Simulation summary

crystal; symmetry; method; result; experiment
InSbSe; Pnma, orthorhombic; r2SCAN+rVV10; "density 5.75 g/cm^3; energy relative to competing phases 17 meV per atom; crystal binding energy relative to isolated atoms 3.13 eV atom⁻¹"; -
AsSe2; C2, monoclinic; DFT-r2SCAN; "density 4.46 g/cm^3; energy relative to competing phases 13 meV per atom; crystal binding energy relative to isolated atoms 2.75 eV atom⁻¹"; -
Zn2SnSiP4; I-4, tetragonal; DFT-HSE06; computed band gap 1.9 eV; -
tetragonal dichromium boride; -; DFT-r2SCAN; cell volume per atom 9 Å^3/atom; volume 9.67 Å³/atom (diffraction)
rock-salt strontium selenide; Fm-3m, cubic; DFT-HSE06; computed direct band gap 3.70 eV; smallest direct gap 4.47 eV (NaCl type, single crystal, 2 K, direct gap at X point)
In3GaSb4 (indium gallium antimonide); I-42m, tetragonal; DFT-HSE06; computed direct band gap 0.43 eV; -
LiSn(PO4)(OH); P-1, triclinic; DFT-r2SCAN; "G 29 GPa; Young's modulus 76 GPa"; -
CaTh3N4; Pm-3m; r2SCAN+rVV10, at 300 K with vibrations; vibrationally corrected r²SCAN volume at room temperature 16.81 Å^3/atom; -
LuNi4As2 (lutetium nickel arsenide); P42/mnm, tetragonal; DFT-r2SCAN; computed band gap 0.0 eV; -
Cu5V2O10; P21/c; r2SCAN+U; "largest atom-resolved magnetic moment 0.70 Bohr magnetons; saturation magnetic polarisation J_s 0.00 T; magnetic energy difference ΔE = E_other − E_FM (lowest-energy other order) -9 meV per magnetic atom"; -
Cs3Li2Cl5 (cesium lithium chloride); Imm2, orthorhombic; r2SCAN+rVV10; enthalpy of formation -2.3 eV atom⁻¹; -
barite-type calcium sulphate; -; diffusion Monte Carlo on cohesion (with LDA's fixed nodes); cohesive energy E_coh from diffusion quantum Monte Carlo 4.99 eV atom⁻¹; CaSO4 (Cmcm): cohesive energy 2887.8 kJ/mol (298 K, standard enthalpy of atomisation)
HfZnGe2 (hafnium zinc germanide); P4/nmm, tetragonal; the RPA on the bulk modulus (on r2SCAN's orbitals); bulk modulus in the random-phase approximation 113.9 GPa; -
FeN; F-43m; DFT-r2SCAN; enthalpy of formation -0.1 eV atom⁻¹; -
diphosphorus tetrachloride(100); P21/c, monoclinic; r2SCAN+rVV10; surface energy γ 0.1 J m-2; -
Fe5Al4Si (iron aluminum silicide); P4/mmm, tetragonal; DFT-r2SCAN; "G 100 GPa; Young's modulus 249 GPa"; -